Within r2SCAN+rVV10, BaSi3P2S4 (space group P2_1, no. 4) is found to have a calculated E_g of 2.12 eV.

lithium aluminum disulfide (LiAlS2) (space group I-42d, no. 122) was studied in r2SCANh, where its calculated min. direct gap equals 4.42 eV, its calculated density equals 2.02 g/cm3 and its ΔE vs. competing phases equals 54 meV atom⁻¹.

Mn2(OH)3I (space group P2_1/m, no. 11) was studied in r²SCAN, where its calculated density equals 3.67 g/cm3, its ΔE vs. competing phases equals -6 meV atom⁻¹ and its cohesive energy equals 3.92 eV/atom.

Within GW (G0W0@r2SCAN), rock-salt strontium telluride (space group Fm-3m, no. 225) (start: r²SCAN) is found to have a calculated E_g of 3.36 eV. In experiments on it, the smallest direct gap is 3.6 eV (optical spectroscopy).

Within r2SCANh, LiLu5Ti2O12 (space group P2_1/c, no. 14) is found to have a total magnetic moment per atom of 0.00 Bohr magnetons per atom.

Within r²SCAN, Ca2Rh2CuSi3 (space group Amm2, no. 38) is found to have a bulk modulus K of 113 GPa.

cesium hexachloroniobate(V) (CsNbCl6) (space group P-31c, no. 163) was studied in GGA-PBE, where its total magnetic moment per atom equals 0.00 Bohr magnetons per atom.

Within r²SCAN, AgMoO2F4 (space group P-1, no. 2) is found to have a cell volume per atom of 14.6 Å³/atom.

Within r2SCAN+D4, I3Cl (space group P-1, no. 2) is found to have a calculated density of 4.32 g/cm3 and a ΔE vs. competing phases of 38 meV atom⁻¹.

Within r²SCAN, KHgCd (space group Imm2) is found to have a cell volume per atom of 31.1 Å³/atom.

Cs2SrSn4Se10 (space group P1, no. 1) was studied in r2SCAN+rVV10, where its calculated density equals 4.58 g/cm3, its ΔE vs. competing phases equals 79 meV atom⁻¹ and its cohesive energy equals 3.45 eV/atom.

Within r²SCAN, KAl(SO4)2 (space group P-3) is found to have a calculated density of 2.78 g/cm3, a ΔE vs. competing phases of -34 meV atom⁻¹ and a cohesive energy of 4.82 eV/atom. In experiments on KAl(SO4)2 (anhydrous alum, trigonal P321), the density is 2.796 g/cm³.

Within r²SCAN, Zr3Co5B2 (space group P4/mbm) (remark: the magnetic order is undecided) is found to have a largest site-resolved magnetic moment of 0.96 Bohr magnetons, a net magnetization of 0.29 T, an abs(P(E_F)) of 81 % and an energy of the lowest non-ferromagnetic order relative to the ferromagnetic state of 1.4 meV per magnetic atom.

Within r2SCAN+rVV10, La3TiSb5 (space group P6_3/mcm, no. 193) is found to have a cell volume per atom of 27.6 Å³/atom.

B2 CoBe was studied in r²SCAN, where its cell volume per atom equals 8.5 Å³/atom. When it is measured, the volume is 8.85 Å³/atom (diffraction).

CsK2Zn3Sb3 (space group P6_3/mcm, no. 193) was studied in r2SCAN+rVV10, where its cell volume per atom equals 32.5 Å³/atom.